ordered W0.5Mo0.5Se2 (P-6m2), ε_biax = -2% in the (0001) plane / rev-vdW-DF2 / lattice parameter along the a axis 3.236 Å / unit-cell parameter c 13.18 Å / calculated density 8.273 g cm⁻³ / mean distance to the closest neighbouring atom 2.531 Å / smallest first-neighbour distance of molybdenum 2.527 Å / longest center-to-vertex distance in the Mo coordination polyhedron 2.527 Å
I2 Te1 (P4_2/mnm), at 0.5 gigapascals / PBE+D3(BJ) / lattice parameter along the a axis 8.139 Å / unit-cell parameter c 4.032 Å / calculated density 4.742 g cm⁻³ / mean distance to the closest neighbouring atom 2.998 Å / smallest first-neighbour distance of tellurium 2.998 Å / longest center-to-vertex distance in the Te coordination polyhedron 2.998 Å
LuNi2In4 (Pnma) / PBE / lattice parameter along the a axis 17.97 Å / lattice constant b 4.299 Å / unit-cell parameter c 7.171 Å
Br3 Cs1 Pb1 (Amm2), under uniaxial strain of -1.2% in the [010] direction / PBEsol / lattice parameter along the a axis 5.969 Å / lattice constant b 11.34 Å / unit-cell parameter c 11.50 Å / calculated density 4.947 g cm⁻³ / mean distance to the closest neighbouring atom 3.096 Å / smallest first-neighbour distance of bromine 2.944 Å [measured: unstrained Br3 Cs1 Pb1 (orthorhombic, Pnma): density 4.87 g/cm³ (300 K)]
cubic LaFeO3 (Pm-3m), at 4 gigapascals / PBE / lattice parameter along the a axis 3.832 Å / calculated density 7.165 g cm⁻³ / mean distance to the closest neighbouring atom 2.075 Å / smallest first-neighbour distance of iron 1.916 Å / longest center-to-vertex distance in the Fe coordination polyhedron 1.916 Å / change in cell volume -2.847 % [measured: LaFeO3 (orthorhombic perovskite, Pbnm, Pnma) at ambient pressure: density 6.705 g/cm³ (powder, XRD Rietveld refinement)]
wurtzite ZnS, ε_biax = +1% in the (0001) plane / r²SCAN / lattice parameter along the a axis 3.841 Å / unit-cell parameter c 6.208 Å / calculated density 4.079 g cm⁻³ / mean distance to the closest neighbouring atom 2.341 Å / smallest first-neighbour distance of zinc 2.341 Å / longest center-to-vertex distance in the Zn coordination polyhedron 2.346 Å [measured: unstrained ZnS (2H wurtzite, P63mc): a = 3.823, c = 6.256 Å (pure end member of linear composition fit); unstrained ZnS (wurtzite 2H, P63mc): density 4.09 g/cm³ (X-ray density)]
Ir3 Se1 Te5 (Cm), ε_biax = -1.6% in the (010) plane / PBE / lattice parameter along the a axis 19.59 Å / lattice constant b 4.063 Å / unit-cell parameter c 5.275 Å / calculated density 10.23 g cm⁻³ / mean distance to the closest neighbouring atom 2.603 Å / smallest first-neighbour distance of iridium 2.545 Å
Ag2 O4 Pd1 Sn1 (I-4m2) / PBEsol / lattice parameter along the a axis 4.582 Å / unit-cell parameter c 9.638 Å / calculated density 8.286 g cm⁻³ / mean distance to the closest neighbouring atom 2.120 Å
tetragonal Ru2Si3 / PBEsol / lattice parameter along the a axis 5.551 Å / unit-cell parameter c 8.845 Å / calculated density 6.981 g cm⁻³ / mean distance to the closest neighbouring atom 2.320 Å / smallest first-neighbour distance of ruthenium 2.297 Å / longest center-to-vertex distance in the Ru coordination polyhedron 2.998 Å [measured: a = 5.526, c = 8.823 Å (diffraction), density 6.96 g/cm³ (tetragonal, 300 K)]
Ga2 In1 P3 (P3m1) / PBEsol / lattice parameter along the a axis 3.943 Å / unit-cell parameter c 9.705 Å / calculated density 4.411 g cm⁻³ / mean distance to the closest neighbouring atom 2.379 Å
PbCdS2 (P3m1), at 1.5 GPa / PBE / lattice parameter along the a axis 4.199 Å / unit-cell parameter c 7.755 Å / calculated density 5.380 g cm⁻³ / mean distance to the closest neighbouring atom 2.612 Å / smallest first-neighbour distance of lead 2.766 Å / longest center-to-vertex distance in the Pb coordination polyhedron 3.057 Å
Ge2SSe (R-3m) / PBEsol / lattice parameter along the a axis 3.856 Å / unit-cell parameter c 18.87 Å / calculated density 5.255 g cm⁻³ / mean distance to the closest neighbouring atom 2.706 Å
Br2 Fe1 Ni1 P2 (Pm), ε_biax = -2.4% in the (001) plane / PBEsol / lattice parameter along the a axis 5.149 Å / lattice constant b 3.306 Å / unit-cell parameter c 5.686 Å / calculated density 5.773 g cm⁻³ / mean distance to the closest neighbouring atom 2.253 Å / smallest first-neighbour distance of phosphorus 2.138 Å
Al2 Ga1 N3 (Cm), under uniaxial strain of -1.2% in the [100] direction / PBE / lattice parameter along the a axis 11.44 Å / lattice constant b 3.166 Å / unit-cell parameter c 7.496 Å / calculated density 4.194 g cm⁻³ / mean distance to the closest neighbouring atom 1.908 Å / smallest first-neighbour distance of aluminum 1.893 Å
ordered Zr0.25Ti0.75Si (Cc), ε_biax = +0.75% in the (001) plane / PBE / lattice parameter along the a axis 7.428 Å / lattice constant b 13.45 Å / unit-cell parameter c 6.291 Å / calculated density 4.546 g cm⁻³ / mean distance to the closest neighbouring atom 2.510 Å / smallest first-neighbour distance of titanium 2.588 Å
O6 Pb2 Sn1 Ti1 (P4/mmm) / PBE / lattice parameter along the a axis 4.053 Å / unit-cell parameter c 8.052 Å / calculated density 8.497 g cm⁻³ / mean distance to the closest neighbouring atom 2.156 Å
Cs1 I6 Rb1 Sn1 (I-4m2) / PBEsol / lattice parameter along the a axis 8.163 Å / unit-cell parameter c 11.43 Å / calculated density 4.791 g cm⁻³ / mean distance to the closest neighbouring atom 3.135 Å
N2 Na1 Nb1 (R-3m) / r²SCAN / lattice parameter along the a axis 3.125 Å / unit-cell parameter c 16.85 Å / calculated density 5.031 g cm⁻³ / mean distance to the closest neighbouring atom 2.204 Å [measured: a = 3.144, c = 16.942 Å (single crystal, single-crystal diffraction)]
ordered InSe0.25S0.75 (Pm) / PBEsol / lattice parameter along the a axis 4.408 Å / lattice constant b 3.993 Å / unit-cell parameter c 10.79 Å / calculated density 5.547 g cm⁻³ / mean distance to the closest neighbouring atom 2.542 Å / cell angle beta (conventional cell) 90.33 degrees
Ir3Pt (Cmmm), +1.6% uniaxial strain along [100] / PBE / lattice parameter along the a axis 5.585 Å / lattice constant b 7.736 Å / unit-cell parameter c 2.757 Å / calculated density 21.52 g cm⁻³ / mean distance to the closest neighbouring atom 2.755 Å / smallest first-neighbour distance of iridium 2.755 Å
HfO2 (P42/nmc), at 12 GPa / PBEsol / lattice parameter along the a axis 3.503 Å / unit-cell parameter c 5.010 Å / calculated density 11.37 g cm⁻³ / mean distance to the closest neighbouring atom 2.054 Å / smallest first-neighbour distance of oxygen 2.054 Å / longest center-to-vertex distance in the O coordination polyhedron 2.054 Å [measured: HfO2 (phase not stated) at ambient pressure: density 10.2 g/cm³]
Ba1 Cr1 Mn1 O4 (Pmn2_1) / PBE+U / lattice parameter along the a axis 12.38 Å / lattice constant b 5.468 Å / unit-cell parameter c 5.928 Å
Cd1 Mg1 O10 Zn8 (P3m1) / PBEsol / lattice parameter along the a axis 3.266 Å / unit-cell parameter c 26.52 Å / calculated density 5.557 g cm⁻³ / mean distance to the closest neighbouring atom 1.982 Å / smallest first-neighbour distance of oxygen 1.950 Å / longest center-to-vertex distance in the O coordination polyhedron 2.213 Å
ferroelectric LiTaO3, ε_biax = -2.4% in the (11-20) plane / PBEsol / lattice parameter along the a axis 5.070 Å / unit-cell parameter c 13.45 Å / calculated density 7.705 g cm⁻³ / mean distance to the closest neighbouring atom 1.928 Å / smallest first-neighbour distance of lithium 1.981 Å / longest center-to-vertex distance in the Li coordination polyhedron 2.285 Å [measured: unstrained LiTaO3 (3m, R3c): density 7.45 g/cm³ (single crystal); unstrained LiTaO3 (R3c): a = 5.153, c = 13.767 Å (powder XRD)]